{"compound": "KAg7B24O40", "space_group": "P1, #1", "method": "r²SCANh", "computed bandgap energy [eV]": 3.8}
{"compound": "double perovskite Ba2ScTaO6", "space_group": "Fm-3m, #225", "expt.": "band gap 4.66 eV (powder, diffuse reflectance)", "method": "HSE06 hybrid DFT", "computed bandgap energy [eV]": 4.7}
{"compound": "KPrMo2O8", "space_group": "I-4, #82", "method": "HSE06 hybrid DFT", "remark": "4f levels left out", "computed bandgap energy [eV]": 4.8}
{"compound": "Cs2SnAs2Se9", "space_group": "P21, #4", "expt.": "Cs2SnAs2Se9 (monoclinic): band gap 1.45 eV", "method": "HSE06 hybrid DFT", "computed bandgap energy [eV]": 1.4}
{"compound": "AgBiTe2", "space_group": "R-3m", "expt.": "AgBiTe2 (rocksalt (B1), Fm-3m): band gap 0.3 eV", "method": "r²SCAN+rVV10", "computed bandgap energy [eV]": 0.0}
{"compound": "Bi8Sb7AsO32", "space_group": "P-1, #2", "method": "G0W0 with spin-orbit coupling", "computed bandgap energy [eV]": 4.2}
{"compound": "MnGa7Al24N32", "space_group": "Cm, #8", "method": "HSE06 hybrid DFT", "computed bandgap energy [eV]": 1.8}
{"compound": "Sr-gehlenite (Sr2Al2SiO7)", "space_group": "Cmm2, #35", "expt.": "Sr2Al2SiO7 (tetragonal, P-421m): optical gap 5.72 eV (powder, host absorption edge, undoped, diffuse reflectance)", "method": "r2SCAN meta-GGA", "computed bandgap energy [eV]": 4.8}
{"compound": "BaSc2F8", "space_group": "C2/m, #12", "method": "HSE06 hybrid DFT", "computed bandgap energy [eV]": 8.0}
{"compound": "Zr3BeP2", "space_group": "Pnma, #62", "method": "r2SCAN meta-GGA", "computed bandgap energy [eV]": 0.0}
{"compound": "Ag16MgBe7Si8Te32", "space_group": "I-4", "method": "HSEsol", "computed bandgap energy [eV]": 1.7}
{"compound": "Al3GeCN3", "space_group": "Pm, #6", "method": "HSE06 hybrid DFT", "computed bandgap energy [eV]": 4.2}
{"compound": "K3As2Te4", "space_group": "C2/c", "method": "r2SCAN meta-GGA", "computed bandgap energy [eV]": 0.0}
{"compound": "Na2LiAlP2", "space_group": "Cmce", "method": "HSE06 hybrid DFT", "computed bandgap energy [eV]": 2.6}
{"compound": "AgCuHgSnSe4", "space_group": "I-4, #82", "method": "HSE06 hybrid DFT", "computed bandgap energy [eV]": 0.3}
{"compound": "CuAu-ordered copper indium ditelluride", "expt.": "CuInTe2 (chalcopyrite, I-42d): band gap 0.95 eV (298 K)", "method": "HSE06 hybrid DFT", "computed bandgap energy [eV]": 0.9}
{"compound": "Rb2CuTaS4", "space_group": "Fddd, #70", "method": "HSE06 hybrid DFT", "computed bandgap energy [eV]": 3.4}
{"compound": "InAsSe", "space_group": "Pnma, #62", "method": "DD-RSH-CAM with spin-orbit coupling", "computed bandgap energy [eV]": 1.3}
{"compound": "Cu2InGaTe4", "space_group": "I-4, #82", "expt.": "Cu2InGaTe4 (alloy, I-42d): band gap 1.27 eV (film, optical absorption)", "method": "evGW0", "computed bandgap energy [eV]": 1.0}
{"compound": "BaZrN2", "space_group": "P4/nmm, #129", "expt.": "band gap 1.97 eV (polycrystal, optical absorption edge)", "method": "G0W0 with spin-orbit coupling", "computed bandgap energy [eV]": 2.1}
{"compound": "Mg2ZnAs2", "space_group": "P3m1, #156", "method": "HSE06 hybrid DFT", "computed bandgap energy [eV]": 1.1}
{"compound": "HfNi6Si4", "space_group": "R-3m, #166", "method": "DFT (PBEsol)", "computed bandgap energy [eV]": 0.0}
{"compound": "Ba2InO4", "space_group": "I4/mmm, #139", "method": "r2SCAN meta-GGA", "computed bandgap energy [eV]": 0.0}
{"compound": "Y2MgO", "space_group": "R-3m, #166", "method": "HSE06 hybrid DFT", "computed bandgap energy [eV]": 0.0}